Simulation summary

[HSE] Ca4As2Se in R-3m: calculated least direct gap = 2.68 eV, calculated band gap with spin-orbit coupling = 2.26 eV
[HSE] monoclinic ordered Na0.5Li0.5ZnGaSi3S3 in C2/m, No. 12: calculated least direct gap = 1.36 eV
[r²SCAN] Ag2TaNbO6 in C2/m: calculated least direct gap = 2.20 eV, calculated band gap with spin-orbit coupling = 2.16 eV
[HSE] BiRuO5 in P1: calculated least direct gap = 1.28 eV
[HSE] rocksalt YbO: calculated least direct gap = 0.75 eV; vs experiment: YbO (Fm-3m): band gap = 0.25 eV (film, optical absorption)
[r2SCANh] monoclinic TiGeO4 in P2/c, No. 13: calculated least direct gap = 3.97 eV, density = 5.33 g/cm³, energy above competing phases = 33 meV/atom
[r2SCAN+U+rVV10] Cr4O5F2 in P-1: calculated least direct gap = 2.64 eV
[HSE] tetragonal MgAg2GeS4 in I-4, No. 82: calculated least direct gap = 2.43 eV
[r2SCAN+U] cubic Fe3Co2Li3O8 in Im-3m, No. 229: calculated least direct gap = 2.16 eV
[HSE] tetragonal Ba2Li2KF7 in I4/mmm, No. 139: calculated least direct gap = 8.16 eV
[HSE] monoclinic GaScO3 in C2/m, No. 12: calculated least direct gap = 5.33 eV, calculated band gap with spin-orbit coupling = 5.33 eV
[r2SCAN+rVV10] monoclinic SnCd30Se21S11 in Cm, No. 8: calculated least direct gap = 0.87 eV
[HSE] monoclinic TaTmO4 in P2/c, No. 13 (remark: 4f levels left out): calculated least direct gap = 6.19 eV
[HSE] tetragonal TaZnMgLaO6 in P4_2/n, No. 86: calculated least direct gap = 5.17 eV
[HSE] rhombohedral MgLa2GeO6 in R-3, No. 148: calculated least direct gap = 6.10 eV
[HSE] rhombohedral SrPbAl4O14B4 in R-3, No. 148: calculated least direct gap = 6.10 eV